- BaBiO3 (R3): HSE06 calculated min. direct gap 2.850 eV
- TiO2(B), uniaxial strain ε = +1.5% along [001]: HSE06 calculated min. direct gap 4.575 eV [expt.: unstrained TiO2 (anatase, I41/amd): smallest direct gap = 3.5 eV]
- GeSi2C3 (P3m1): B3PW91 calculated min. direct gap 4.512 eV
- Pb5SnSe6 (P-3m1): DD-r²SCANH calculated min. direct gap 0.621 eV
- CdMg2S2Se (R3m): r²SCAN+D4 calculated min. direct gap 2.149 eV
- RbNaLi2Se2 (P4mm): HSE06 calculated min. direct gap 2.904 eV
- ordered Cd0.2Zn0.8S (R3m), +5.4% shear deformation between [0001] and [11-20]: HSE06 calculated min. direct gap 2.668 eV, total energy per atom referenced to zero strain 4.777 meV/atom, τ 1.346 GPa [expt.: Cd0.2Zn0.8S (alloy, F-43m): band gap = 3.25 eV (film, 190 nm, optical absorption)]
- Cd5S2Se2Te (Imm2): M08-SO calculated min. direct gap 2.789 eV
- Si7C (Pm), in the unit cell of Ge7C: HSE06 (remark: doubtful) calculated min. direct gap 0.202 eV
- SrAgO2 (C2/m): r2SCAN calculated min. direct gap 0.973 eV
- InBN2 (I-42d): HSE06 calculated min. direct gap 3.055 eV
- Al2CS (I-42d): r2SCAN calculated min. direct gap 2.074 eV
- Mg2SnS3O (Cm): r²SCAN+D3(BJ) calculated min. direct gap 0.751 eV
- GaAl5SbAs5 (P3m1): TPSSh calculated min. direct gap 0.885 eV
- LuAlO3 (R3c): r²SCAN+D3(BJ)-ATM calculated min. direct gap 6.112 eV
- PdSiS3 (C2/m), uniaxial strain ε = -1.5% along [010]: HSE06 calculated min. direct gap 2.566 eV
- fergusonite LuNbO4 (C2/c), +2.4% uniaxial strain along [100], other dimensions held: DD-r²SCANH calculated min. direct gap 6.138 eV
- Mg2C (Fm-3m): PBEsol+SOC calculated min. direct gap 1.490 eV
- Ga4AlP2As3 (R3m): HSE06 calculated min. direct gap 1.893 eV
- AuGaSTe (I212121): HSE06 calculated min. direct gap 0.544 eV, mh* (harmonic average over directions) 0.157 mₑ
- NaInSnF6 (P312), +1% biaxial strain in the (0001) plane, other dimensions held: LDA calculated min. direct gap 3.525 eV
- LiCa2BiO (P4/mmm): HSE06 calculated min. direct gap 0.961 eV
- LiKSSe4 (I-4): HISS calculated min. direct gap 2.241 eV
- hexagonal La2O3 (P-3m1), -1.5% uniaxial strain along [1-100]: r²SCAN0 calculated min. direct gap 6.489 eV, total energy per atom referenced to zero strain 1.111 meV/atom, axial stress under uniaxial loading (tensile positive) -1.722 GPa [expt.: La2O3 (C-form, Ia-3): optical gap = 5.6 eV (film, onset of strong absorption, UV absorption edge)]